DFT results

Al1 F5 Na2 [Cmcm] by r²SCAN => shortest Al–F distance 1.77 Å, shortest Na–F distance 2.18 Å
Ga2 Ir1 La2 [C2/m] by r²SCAN => G 14.3 GPa, Young modulus 40.3 GPa, lateral contraction ratio ν 0.41, crystallographic density Dx 8.41 g cm⁻³, bulk modulus under hydrostatic loading 70.3 GPa, Ranganathan–Ostoja-Starzewski anisotropy index 4.2
F3 O1 V1 [Cm] by r²SCAN+rVV10 => atomic volume 12 A^3/atom; vs observed: F3 O1 V1 (P21/c): volume = 13.02 Å³/atom (183 K, diffraction)
Mg1 Se4 Sn1 Sr1 [Fdd2] by r²SCAN+rVV10 => electron effective mass along the c axis 1.5 m_0, b-axis electron effective mass 1.7 m_0, electron effective mass me* along the a direction 2.5 m_0
C₁₃H₁₆N₂S [P-1] by r²SCAN+rVV10 => electron effective mass at 7° from the a axis 3.2 m_0, electron effective mass at 12° from the b axis 4.3 m_0, electron effective mass along a direction 5° from the reciprocal axis c* 20 m_0
Ag2ZnGa [P4/mmm] by r²SCAN => ΔHf 0.0 eV per atom
anorthite (CaAl2Si2O8) [P-1] by r²SCAN => electron band mass 0.48 m_0
Mn2 V3 W1 [P4/mmm] by r²SCAN => net magnetization 0.0 μ_B/atom
Ge2 Ru2 Y1 [I4/mmm] by r²SCAN => Im ε_inter at ħω = 0.5 eV 29, Im ε_inter at ħω = 0.75 eV 34, Im ε_inter at ħω = 1 eV 18, Im ε_inter at ħω = 1.25 eV 13, Im ε_inter at ħω = 1.5 eV 10, Im ε_inter at ħω = 2 eV 16
Cl5 K2 Pr1 [Pnma] by r²SCAN+rVV10 => mean atoms-in-molecules (AIM) basin volume for K 20.2 Å3, mean atoms-in-molecules (AIM) basin volume for Pr 19.0 Å3, mean atoms-in-molecules (AIM) basin volume for Cl 31.5 Å3
Cd1 Ga2 O6 Te1 [C2/c] by r²SCAN => principal component of the electric field gradient at the tellurium site -35.3 ×10²¹ V/m², ηQ(Te) 0.53
Mg1 O5 Sr1 U1 [C2/c] by r²SCAN => atomic volume 16 A^3/atom
Li4 Se4 Ti1 [I-42m] by r²SCAN => mean atoms-in-molecules (AIM) basin volume for Li 4.0 Å3, mean atoms-in-molecules (AIM) basin volume for Ti 10.8 Å3, mean atoms-in-molecules (AIM) basin volume for Se 46.2 Å3
antiperovskite Mn₃SnN by r²SCAN => Mn 3d orbital occupancy per atom 5.6, EF-referenced center of mass of the occupied Mn 3d partial DOS -2.93 eV, Sn 5s orbital occupancy per atom 1.6, EF-referenced center of mass of the occupied Sn 5s partial DOS -8.45 eV, Sn 5p orbital occupancy per atom 3.3, EF-referenced center of mass of the occupied Sn 5p partial DOS -3.65 eV
RbRaUO4 [I4mm] by r²SCAN+U shifted to the HSE06 gap => n(0) 1.90, electronic dielectric constant 3.61, index of refraction n for 589 nm light 1.93, optical anisotropy Δn in the long-wavelength limit 0.074, optical birefringence at 589 nm 0.076, Abbe number (νd) 37
Hf4TiIn3 [P4/mmm] by r²SCAN => bulk modulus B 107 GPa